DFT-LDA predicts that WMoN2 in Pmm2 (-1% biaxial strain in the (010) plane) has a computed Eg of 0.0 eV.

GGA-PBEsol gives a two-dimensional (2D) nanosheet of Sn2SeTe a computed Eg of 0.5 eV.

GGA-PBE gives Mg3Zn4O7 in R3m a heat of formation of -1.9 eV per atom.

MACE-MPA-0 (machine-learned potential) predicts that Ba2RuTaO6 in P4/mmm, no. 123 has a V/N of 14 Å³/atom.

PET-MAD-S 1.6 (machine-learned potential) gives ScNbO4 (scandium orthoniobate) in P-4m2, no. 115 a V/N of 11 Å³/atom.

r²SCAN gives a sheet of HfPtS2Te2 a N(E) within ~0.2 eV of EF of 0.217 states/eV per atom.

GGA-PBEsol predicts that W2Mo in I4/mmm, no. 139 has a cell length a of 3.147 angstrom, a lattice constant c of 9.454 angstrom, a D_calc of 16.45 g/cm³ and an average nearest-neighbor distance of 2.726 angstrom.

TPSS predicts that Al8As7Sb in Pm, no. 6 ([010] axis strained uniaxially by +1.2%) has a hole conductivity effective mass (directional harmonic mean) of 0.316 m₀.

GGA-PBEsol gives anti-CdCl2-type dicesium oxide in R-3m, no. 166 (under biaxial strain of -1% in the (0001) plane) (remark: without LO-TO splitting) a highest Γ-point phonon frequency of 295 cm⁻¹.

GGA-PBEsol gives Pb2SSe in P4/mmm, no. 123 (under biaxial strain of -1.2% in the (001) plane) a V/N of 26 Å³/atom.

PET-OMAD-S (machine-learned potential) gives a two-dimensional (2D) nanosheet of AlHO2 a lowest optical phonon frequency at Γ (imaginary shown as negative) of 135.6 cm⁻¹.

PET-OMAD-S (machine-learned potential) gives Sn2Ge5Si in Pm, no. 6 ([100] axis strained uniaxially by +1.5%) a strain-induced change in total energy of 1.407 meV/atom and a tension-positive uniaxial stress of 1.191 GPa.

When unstrained Hf6CoBi2 (P-62m) is measured, a = 7.778, c = 3.626 Å (polycrystal, powder XRD). GGA-PBE predicts that Hf6CoBi2 in P-62m, no. 189 (under biaxial strain of -3% in the (0001) plane) has a cell length a of 7.628 angstrom, a lattice constant c of 3.741 angstrom, a D_calc of 13.63 g/cm³, an average nearest-neighbor distance of 2.803 angstrom, a minimum first-shell distance around Hf of 2.586 angstrom and a longest Hf bond length in the first coordination shell of 3.741 angstrom.

In the lab, CdTe (Fm-3m) shows a bulk modulus of 68.7 GPa (6-coordinate, high-pressure phase). DFT-LDA predicts that rock-salt CdTe in Fm-3m has a compression modulus of 66 GPa.

HSE06@PBE gives LaLuAl2O6 in P4/mmm, no. 123 a computed smallest direct gap of 5.148 eV.

GGA-PBEsol gives Si4GeC2Sn in Pm (Pm order with 57% unlike pairs) a N(E) within ~0.4 eV of EF of 0.167 states/eV per atom and a total energy with respect to the Pm configuration with 71% unlike-atom pairs of 48.60 meV/atom.

PET-OMat-S (machine-learned potential) predicts that GeSi7C8 in P3m1, no. 156 (remark: without LO-TO splitting) has a highest Γ-point phonon frequency of 904 cm⁻¹.

GGA-PBE predicts that GaAlNP in Pmm2, no. 25 (under biaxial strain of +0.5% in the (001) plane) has a cell length a of 3.527 angstrom, a b of 3.591 angstrom, a lattice constant c of 4.922 angstrom, a D_calc of 3.774 g/cm³, an average nearest-neighbor distance of 2.088 angstrom and a minimum first-shell distance around P of 2.294 angstrom.

GGA-PBE predicts that GeSiN2O in P21 (+0.75% biaxial strain in the (100) plane) has a strain-induced change in total energy of 1.037 meV/atom and a mean in-plane normal stress in the tension-positive convention of 1.683 GPa.

As measured, unstrained SrCoO3 (cubic perovskite, Pm-3m) has a saturation moment per atom of 0.5 μB. HSE gives cubic perovskite strontium cobaltate (under biaxial strain of -0.8% in the (001) plane) a magnetic moment of 0.4 μB/atom.

Experimentally, CdS (P63mc) has a band gap of 2.58 eV (at 1.3 K). HSE predicts that wurtzite cadmium monosulfide has a computed Eg of 2.0 eV.

revTPSS gives RuCoPd2Si8 in P2/m, no. 10 (external pressure of 2.5 GPa) a N(E) within ~0.4 eV of EF of 0.281 states/eV per atom.

GGA-PBEsol gives MgZn3S2Se2 in P3m1, no. 156 (external pressure of 8 GPa) a conduction-band effective mass of 0.17 m₀.

GGA-PBE predicts that a two-dimensional (2D) nanosheet of GeSe (germanium(II) selenide) (in-plane strain: +3%, biaxial) has a conduction-band effective mass of 0.26 m₀.